DFT results

[HSE06] C3 Nb1 V2 W1 (No. 8): cell volume per atom = 10.6 Å^3/atom
[LDA] Co2 Cu5 (11-20) surface (No. 166), 5.0 Å film: net magnetic moment μ = 0.49 μ_B/atom
[r²SCAN+SOC] S4 Se2 Sn2 Ta1 (No. 12): near-Fermi-level density of states (DOS, window half-width ≈ 0.4 eV) = 0.239 states/eV per atom
[SevenNet-l3i5 (machine-learned potential)] B4 Mn3 (100) surface (No. 71), 5.8 Å film: surface energy σ = 2.26 J m⁻²
[r2SCAN] VN (I41md), Mn substituting for V, 1 in 18: substitutional energy = 2.53 eV
[PBEsol] Y6RuSb2 (P-62m), (10-10) surface, 21.1 Å film: vacuum work function = 3.09 eV
[HSE06] Nb1 Si6 Ta1 W1 (110) surface (No. 42), 8.0 Å film: vacuum work function = 4.80 eV
[PBEsol] Au1 Ta8 (No. 139): cell volume per atom = 17.5 Å^3/atom
[r²SCAN+D3(BJ)-ATM] Ag1 In5 S4 Se4 (No. 111), zirconium atom occupying an indium lattice site (next to 2 S and 2 Se), 1 in 10: substitutional energy = -1.02 eV
[PBEsol] Ga5 Hf1 Ru1 (No. 123): near-Fermi-level density of states (DOS, window half-width ≈ 0.4 eV) = 0.361 states/eV per atom
[r²SCAN+D4] Cl2 Fr4 O1 (100) surface (No. 139), 5.8 Å film: ionization potential = 2.18 eV
[HSE06] Fr2ScInCl6 (Fm-3m), (110) surface, 11.6 Å film: mean NN distance = 2.779 angstrom, slab thickness d between the centres of the outermost atoms = 11.01 angstrom, separation of the closest pair of atoms = 2.407 angstrom
[LDA] Nb1 Si1 Y1 (100) surface (No. 129), 13.9 Å film (remark: doubtful: it includes the strain energy of another functional's geometry): surface energy σ = 2.11 J m⁻²
[HISS] CrRh2Te4 (C2/m): largest on-site spin moment = 3.747 Bohr magnetons
[HSE06] Pd5Zn4Al (P4/mmm), (110) surface, 8.8 Å film: vacuum work function = 4.66 eV
[HSE06] Rh8 V1 W3 (No. 12) (remark: doubtful: it includes the strain energy of another functional's geometry): ΔEf = -0.26 eV atom⁻¹
[r2SCAN] copper thiophosphate (No. 215), neutral sulfur self-interstitial, 32-atom cell: largest displacement magnitude among host-lattice atoms = 1.511 angstrom
[r²SCAN-L] O4 Sc1 Y1 (No. 8): median energy of optical excitations = 8.224 eV
[r²SCAN+D3(BJ)] In1 Pd1 Ti1 (10-10) surface (No. 194), 16.0 Å film: surface energy σ = 2.10 J m⁻²
[TASK] S1 Se1 Sn1 (No. 24), arsenic atom occupying a selenium lattice site, 25% As: net spin magnetization integrated over the cell = 1 Bohr magnetons, largest on-site spin moment = 0.379 Bohr magnetons
[HSEsol] Ag1 Au2 Zn4 (10-11) surface (No. 166), 7.4 Å film (remark: doubtful: it includes the strain energy of another functional's geometry): surface energy σ = 1.14 J m⁻²
[BEEF-vdW] uranium borocarbide (No. 63), neutral boron self-interstitial, 24-atom cell: near-Fermi-level density of states (DOS, window half-width ≈ 0.4 eV) = 1.243 states/eV per atom
[HSE06] SrMg2PtGe (I4mm), (100) surface, 4.4 Å film: vacuum work function = 2.59 eV
[PBEsol] As2 Hf6 Mn1 (No. 189): near-Fermi-level density of states (DOS, window half-width ≈ 0.4 eV) = 0.795 states/eV per atom, spin polarization around the Fermi energy = -0.63 %, largest on-site spin moment = 0.846 Bohr magnetons
[r2SCAN] SrCu3O4 (Pm-3n), neutral Cu vacancy, 32-atom cell: mean radial displacement of the defect's first coordination shell (positive outward) = 0.412 angstrom, largest displacement magnitude among host-lattice atoms = 0.412 angstrom
[HSE06+D3(BJ)] Nb3 Re1 Se8 (No. 8), sheet, 1 layer: net magnetic moment μ = 0.17 μ_B/atom
[r2SCAN] Ba1 Sb2 Sn1 Zn1 (No. 9), sulfur atom occupying an antimony lattice site (8-fold site), 1 in 12: cell parameter a = 4.781 angstrom, b-axis lattice constant = 17.74 angstrom, cell length c = 7.434 angstrom, average nearest-neighbor distance at the 8-coordinate dopant site = 3.214 angstrom, volumetric strain based on volume per atom = -0.790 %
[HSE06] A15 trichromium silicide, antimony atom occupying a chromium lattice site, 1 in 24: near-Fermi-level density of states (DOS, window half-width ≈ 0.4 eV) = 0.472 states/eV per atom
[HSE06] Al1 In3 N10 Sc4 Y2 (No. 5): computed band gap = 2.33 eV
[r²SCAN+D3(BJ)] Se8 Sn1 V2 Zr1 (No. 5): near-Fermi-level density of states (DOS, window half-width ≈ 0.4 eV) = 0.422 states/eV per atom, spin polarization around the Fermi energy = 64.20 %, largest on-site spin moment = 1.455 Bohr magnetons
[LDA] Cd1 Se3 Zn2 (010) surface (No. 9), 18.4 Å film (remark: doubtful: it includes the strain energy of another functional's geometry): surface energy σ = 0.47 J m⁻²
[r²SCAN+D3(BJ)-ATM] Cd2 Cu1 O8 P2 (No. 2): cell volume per atom = 12.5 Å^3/atom; vs observed: volume 12.51 Å³/atom (295 K, diffraction)